We ran r2SCAN+rVV10 on ordered Nb2Se0.5S0.5 (P4mm) and found that its bulk modulus is 91 GPa.
When AsC3Ti2Zr2 (P63/mmc) is calculated with DFT-r2SCAN, the shear modulus is 145 GPa and the Young's modulus is 351 GPa.
We ran DFT-r2SCAN on CuNdO3 (C2/m) and found that its energy of formation is -2.23 eV per atom.
We ran DFT-r2SCAN on a (21-31)-oriented lithium tungstate-I surface and found that its surface energy is 0.43 J/m².
We ran DFT-r2SCAN on Fr2Mo2O7 (P-1) and found that its density is 4.91 g/cm³ and its energy above competing phases is 16 meV/atom.
We ran DFT-r2SCAN on BOTi3 (Pmn21) and found that its energy of formation is -1.51 eV per atom.
We ran DFT-r2SCAN on O4PbSn2 (P42/mbc) and found that its net moment is 0.00 μB per atom.
When FeH2Hf2 (I4/mmm) is calculated with DFT-r2SCAN, the volume is 11.4 Å³ per atom.
We ran DFT-r2SCAN on magnesium selenide (Pa-3) and found that its volume is 24.2 Å³ per atom.
When Zn2SnO4 (P4122) is calculated with r2SCAN+rVV10, the energy of formation is -1.79 eV per atom.
We ran DFT-r2SCAN on a (110)-oriented Al2FeIr surface (Fm-3m) and found that its work function is 4.86 eV.
When pyrite-type CdS2 (Pa-3) is calculated with DFT (LDA), the calculated band gap is 1.02 eV.
When Cd3I5 (C2/m) is calculated with DFT-HSE06, the calculated least direct gap is 2.60 eV.
We ran DFT-r2SCAN on a (211)-oriented AsBiCaO6Zn surface (Pnma) and found that its surface energy is 0.83 J/m².
We ran r2SCAN+rVV10 on a (001)-oriented Cs2CuP2Y surface (P-4m2) and found that its semilocal ionisation energy is 1.18 eV and its semilocal electron affinity is -0.08 eV.
We ran DFT-r2SCAN on GaO48Si22V (C2) and found that its bulk modulus is 36 GPa.
We ran DFT-r2SCAN on the (10-10) surface of TiWC2 (P63/mmc) (remark: on (10−10), next to C and W) and found that its barrier to splitting gaseous N2 in r2SCAN is 0.35 eV, its barrier to splitting adsorbed N2 in r2SCAN is 1.50 eV, its transition-state energy for splitting N2 in r2SCAN is 0.35 eV and its energy of N2's fragments side by side in r2SCAN is -1.77 eV.
We ran DFT-r2SCAN on a (010)-oriented Cu17S8 surface (P2) and found that its surface energy is 0.35 J/m².
When AlN12Ti9 (C2/m) is calculated with DFT-r2SCAN, the density is 4.73 g/cm³, the energy above competing phases is 57 meV/atom, the cohesive energy is 6.41 eV/atom and the states at Fermi level is 0.23 per eV per atom.
We ran a learned potential, on slabs that it relaxed and DFT didn't on BrC4NbSc4 (R-3m) and found that its share of the equilibrium shape on its main form of face, from slabs that a learned potential relaxed and DFT didn't is 52 %, its elongation of the equilibrium shape, from slabs that a learned potential relaxed and DFT didn't is 1 and its sphericity of the equilibrium shape, from slabs that a learned potential relaxed and DFT didn't is 0.72.
When CsGa5Mg4Te12 (P1) is calculated with DFT-r2SCAN, the shear modulus is 14 GPa and the Young's modulus is 35 GPa.
When Ga3Li2Mg6NaTe12 (Pmn21) is calculated with r2SCAN+rVV10, the density is 4.12 g/cm³, the energy above competing phases is 18 meV/atom and the cohesive energy is 3.12 eV/atom.
We ran DFT-r2SCAN on BaRbSe4V (Pnma) and found that its bulk modulus is 25 GPa.
We ran DFT-r2SCAN on Al8C3N4 (R-3m) and found that its density is 3.11 g/cm³, its energy above competing phases is 116 meV/atom, its cohesive energy is 5.58 eV/atom and its states at Fermi level is 0.09 per eV per atom. Measurements on it find a density of 3.05 g/cm³.
We ran DFT-HSE06 on GaAlO3 (R-3) and found that its calculated least direct gap is 6.17 eV and its calculated band gap with spin-orbit coupling is 6.04 eV. Measurements on GaAlO3 (alloy, R-3c) find a band gap of 6.45 eV (film, XPS energy-loss onset).
We ran DFT-r2SCAN on Ba3Hf2O7 (I4/mmm) and found that its mean surface energy of the equilibrium shape is 0.88 J/m², its share of the equilibrium shape on its main form of face is 48 %, its flatness of the equilibrium shape is 1.79, its elongation of the equilibrium shape is 1, its sphericity of the equilibrium shape is 0.84 and its formation energy of a 5 nm particle is -3.396 eV per atom.
When CsMgAlH6 (Imma) is calculated with DFT-r2SCAN, the shear modulus is 27 GPa and the Young's modulus is 65 GPa.
When AgTi8P4S8 (R-3m) is calculated with DFT-r2SCAN, the bulk modulus is 58 GPa.
We ran DFT-r2SCAN on GaNiPd2Si2 (Pnma) and found that its volume is 14.1 Å³ per atom.
When Li3Rb3S5TeZn3 (Imm2) is calculated with r2SCAN+rVV10, the bulk modulus is 33 GPa.
We ran DFT-r2SCAN on a (0001)-oriented Cu3Pt5Zn surface (P-3m1) and found that its work function is 5.48 eV.
When OsPt2Sb2As2Te2 (Pbca) is calculated with r2SCAN+rVV10, the net moment is 0.00 μB per atom.